Calculations on AlLuO3 (space group I4/mcm, #140) with DFT-PBE yield a computed band gap of 3.99 eV.
Calculations on GeSn3O8 (space group P3, #143) with DFT-PBE yield a formation energy of -1.36 eV/atom.
Calculations on a Ga_Si center in MnP-type PtSi (1 out of 16) with DFT-PBE yield a density of states within about 0.4 eV of the Fermi level of 0.241 states/eV per atom.
Calculations on a neutral F vacancy (site 3 of 3) in CuSnF6 (space group P-1) (32-atom cell) with DFT-PBEsol yield a computed widest gap near the Fermi level of 0.901 eV and a computed gap between filled and empty levels of 0.000 eV.
Calculations on TiIrBr6 (space group C2) with DFT (LDA) (remark: doubtful: it includes the strain energy of another functional's geometry) yield a formation energy of -1.04 eV/atom.
Calculations on Ge2P2Te (space group P-3m1, #164) with PET-OMAD-S (machine-learned potential) (remark: doubtful: it includes the strain energy of another functional's geometry) yield a formation energy of 0.10 eV/atom.
With DFT-PBEsol, we obtain for a (11-20)-oriented surface of NiCoSi4 (space group R-3m, #166) (5.7-Å-thick slab) a surface energy of 1.86 J/m2.
Calculations on a Mg_Si center (next to 4 Si) in GeSi2 (space group P3m1, #156) (1 out of 16) with DFT-PBEsol yield a lattice constant a of 3.905 Å, a lattice constant c of 9.689 Å, a mean distance from the doped site to its 4 nearest neighbours of 2.580 Å and a change in volume per atom of 2.365 %.
Calculations on SnInAu6 (space group P4/mmm, #123) with r2SCAN+D3(BJ) yield a density of states within about 0.4 eV of the Fermi level of 0.294 states/eV per atom.
With DFT-PBEsol, we obtain for Sn3Si4Ge (space group Cm, #8) a density of states within about 0.4 eV of the Fermi level of 0.175 states/eV per atom.
With WC, we obtain for B substituting for N in ZrN (space group P63/mmc) (under +0.8% of biaxial strain in the (0001) plane, 1 in 18) a density of states within about 0.4 eV of the Fermi level of 0.283 states/eV per atom.
Measurements on MnP2O6 (C2/c) find a volume of 12.59 Å³/atom (diffraction). Calculations on MnP2O6 (space group P-31m) with DFT-PBEsol yield a volume of 9.2 Å³/atom.
With PET-OMat-S (machine-learned potential), we obtain for YTh3P8 (space group Pm) (remark: doubtful: the cell and its end members may not have kept one structure) an energy of mixing from ThP2 and YP2 in the Pnma structure of 14.17 meV/atom.
With DFT-PBE, we obtain for a neutral Sc vacancy (site 2 of 3) in YSc2N3 (space group P-3m1) (36-atom cell) (remark: doubtful: the moment doesn't fit the electron count, so bands are partly filled on this k-mesh) a computed widest gap near the Fermi level of 0.503 eV and a computed gap between filled and empty levels of 0.000 eV.
With RPBE, we obtain for a (11-20)-oriented surface of wurtzite AlAs (6.0-Å-thick slab) (remark: doubtful: it includes the strain energy of another functional's geometry) a surface energy of 0.60 J/m2.
With DFT-r2SCAN, we obtain for the (001) surface of MnP-type NiSi (space group Pnma) (5.6 Å film) a density of states within about 0.2 eV of the Fermi level of 0.617 states/eV per atom.
With DFT-PBEsol, we obtain for a (10-10)-oriented surface of Ta2HfC3 (space group P-3m1, #164) (5.5-Å-thick slab) a surface energy of 4.13 J/m2.
Experiment gives HfN (Fm-3m) a work function of 3.7 eV. Calculations on a (110)-oriented surface of rocksalt HfN (12.7-Å-thick slab) with r2SCAN+SOC yield a work function of 3.65 eV.
With DFT-PBE, we obtain for a Mn_Li center in rocksalt LiBr (space group Fm-3m, #225) (doped with 6.25% manganese) a net spin moment of the cell of 4.074 μB and a largest spin moment on one atom of 3.592 μB.
Experimentally, the (10-10) surface of ZnO (P63mc) has an ionisation energy of 7.82 eV ((10-10) face). With DFT-PBE, we obtain for the (10-10) surface of wurtzite ZnO (space group P63mc) (5.7 Å film) an ionization potential of 5.86 eV.
With revPBE, we obtain for a neutral vanadium interstitial in VNbO5 (space group P1, #1) (cell size N_atoms = 28) a net spin moment of the cell of 5 μB and a largest spin moment on one atom of 1.245 μB.
With AM05, we obtain for a Sb_S center (next to 3 Hf) in ZrHfS4 (space group P-3m1, #164) (1 out of 16) (remark: doubtful: the moment doesn't fit the electron count, so bands are partly filled on this k-mesh) a net spin moment of the cell of 0.544 μB and a largest spin moment on one atom of 0.152 μB.
Calculations on a Zr_Hf[0] center (site 1 of 2) in Zr2Hf2N3 (space group R3m, #160) (cell size N_atoms = 28) with DFT-PBEsol yield a mean outward shift of the defect site's first shell of neighbours of 0.018 Å and a largest shift of a host atom of 0.019 Å.
With PET-OMAD-S (machine-learned potential), we obtain for a Si_C[0] center (site 1 of 2) in SiC (space group P63mc, #186) ((0001) biaxial strain ε = +3.6%, 32-atom cell, Si-rich limit) a formation energy of 2.65 eV.